Computed values

Crystal  Space group  Case  Method  Remark  Result  measured
orthorhombic W3Nb  Cmmm, No. 65  -  MACE-MPA-0 (machine-learned potential)  -  incompressibility 324 GPa  -
lonsdaleite Ge  -  under +4.5% shear between [1-100] and [0001]  PBE  -  mean nearest-neighbor separation 2.482 Å; shortest Ge–neighbor distance in the first coordination shell 2.479 Å; longest Ge–X distance (X = first-shell neighbor) 2.509 Å  -
tetragonal CuO  P42/mmc, No. 131  -0.75% (001) biaxial strain  r2SCAN  -  calculated Eg 0.00 eV  -
Ta5Ge3  I4/mcm  -0.5% biaxial strain in the (001) plane  PET-OMAD-S (machine-learned potential)  -  V/N 16.2 A^3/atom  -
monoclinic ordered AlP0.375As0.625  Pm, No. 6  -2.4% uniaxial deformation along [001]  LDA  -  hole effective mass (harmonic mean over directions) 0.277 m_0; strain energy 5.327 meV/atom; uniaxial normal stress (compression negative) -3.309 GPa  -
NiAs-type NiBi  P63/mmc  -  PBEsol  -  ρ 11.77 g/cm3; mean nearest-neighbor separation 2.641 Å; lattice constant a 4.110 Å; length of lattice vector c 5.163 Å; mean Bi-site bond distance (CN = 6) 2.701 Å  a = 4.07, c = 5.33 Å (anti-NiAs type, 298 K)
WMo2N3  P63/mmc  -  SevenNet-0 (machine-learned potential)  -  lowest Γ-point phonon frequency excluding acoustic modes (imaginary reported as negative) 52.96 cm-1  -
Ba3TaTi2O9  P4/mmm  +3% uniaxial strain along [110], other dimensions held  PBE  -  strain energy 10.39 meV/atom; uniaxial normal stress (compression negative) 8.274 GPa  -
Ti2SiGe  C2/m  -  r2SCAN  -  lattice constant a 5.746 Å; length of lattice vector b 7.532 Å; length of lattice vector c 2.871 Å; ρ 5.351 g/cm3; mean nearest-neighbor separation 2.623 Å; β angle of the conventional unit cell 101.1 °  -
monoclinic Al2SiO5  C2/c, No. 15  -  PBE0@PBE  -  calculated minimum direct energy gap 8.672 eV  Al2SiO5 (Pnma): band gap 9.1 eV (single crystal, XPS valence edge plus core-level electron energy loss onset)
orthorhombic TiMo  Cmmm, No. 65  uniaxially strained by +3% along [001], zero transverse strain  EAM (force field)  doubtful: it relaxed to a cell whose proportions differ from the given one's by over 8%  strain energy 12.29 meV/atom; uniaxial normal stress (compression negative) 7.685 GPa  -
rhombohedral MnSnSe3  R3, No. 146  uniaxially strained by +2% along [0001], zero transverse strain  r2SCAN  -  net magnetization 0.77 μ_B/atom  -
orthorhombic SnGeSeTe  Pmn21, No. 31  -1% uniaxial deformation along [001]  HSE06@PBE  -  calculated minimum direct energy gap 0.918 eV  -
hexagonal WRh3  P63/mmc, No. 194  +1% (0001) biaxial strain  PBE  -  density of electronic states g(E) within roughly 0.2 eV on either side of the Fermi level 0.764 states/eV per atom; strain energy 4.327 meV/atom; direction-averaged in-plane stress σip (positive for tension) 4.846 GPa  -
GeGa2Te4  -  sheet  HSE06  -  calculated Eg 0.00 eV  -
cubic CaLaNi2S6  Fm-3m, No. 225  -  PBEsol  -  lattice constant a 8.949 Å; ρ 4.530 g/cm3; mean nearest-neighbor separation 2.422 Å  -
orthorhombic ordered Ga0.25Al0.75N  Pmc21, No. 26  ordered, space group Pmc21, 42% unlike pairs  MACE-MPA-0 (machine-learned potential)  -  ΔHf -1.23 eV atom⁻¹  -
rhombohedral ZrNbCN  R3m, No. 160  -  PBEsol  doubtful: it includes the strain energy of another functional's geometry  ΔHf -1.23 eV atom⁻¹  -
PtSeTe  -  sheet, +1% biaxial strain in its plane  r2SCAN  -  calculated Eg 0.00 eV  -
monoclinic ordered Ge1.5Si1.5N4  Pm, No. 6  -  PBEsol  -  lattice constant a 7.815 Å; length of lattice vector b 2.995 Å; length of lattice vector c 7.845 Å; ρ 4.313 g/cm3; mean nearest-neighbor separation 1.762 Å; β angle of the conventional unit cell 119.7 °  -
monoclinic Zn2InAl3O8  Cm, No. 8  -  PBE  doubtful  hole effective mass (harmonic mean over directions) 2.055 m_0  -
ScBN2  Pmm2  -  TPSS  -  calculated minimum direct energy gap 0.968 eV  -
monoclinic Mo3Si3C5  Cm, No. 8  -  PET-OMat-S (machine-learned potential)  -  V/N 10.5 A^3/atom  -
rhombohedral Ag2TaNbO6  R-3, No. 148  -1% uniaxial deformation along [0001]  HSE06@PBE  -  calculated Eg 3.45 eV  -
cubic BaSnO3  Pm-3m  +0.75% uniaxial strain along [110]  PBE+rVV10L  -  calculated minimum direct energy gap 0.911 eV  unstrained BaSnO3 (cubic perovskite, Pm-3m): smallest direct gap 3.1 eV (single crystal, optical transmission)
monoclinic Na2ZnSiO4  Pc, No. 7  ε_biax = +2.4% in the (001) plane, all other strains zero  r2SCAN  -  direction-averaged in-plane stress σip (positive for tension) 3.704 GPa  -
SnPtS2Se2  -  two-dimensional (2D) nanosheet, isotropic in-plane strain of +2.4%  HSEsol  doubtful: it includes the strain energy of another functional's geometry  strain energy 38.23 meV/atom  -
orthorhombic Fe4Co3Pt  Cmmm, No. 65  +1% uniaxial deformation along [010]  PBE  -  lattice constant a 5.810 Å; length of lattice vector b 11.72 Å; length of lattice vector c 2.858 Å; ρ 10.15 g/cm3; mean nearest-neighbor separation 2.478 Å; shortest Co–neighbor distance in the first coordination shell 2.451 Å  -
trigonal CoI2  P-3m1, No. 164  -  rev-vdW-DF2  -  incompressibility 30 GPa  -
δ′-Ti2N  -  -3% (001) biaxial strain  PBE  -  V/N 12.2 A^3/atom  unstrained Ti2N (I41/amd): volume 12.58 Å³/atom (diffraction)
triclinic Bi3AsO7  P-1, No. 2  +1% (001) biaxial strain  PBE  -  calculated Eg 2.07 eV  -
CdAs2O6  P-31m  +1% biaxial strain in the (0001) plane  HSE06+D3(BJ)  -  calculated minimum direct energy gap 4.102 eV  -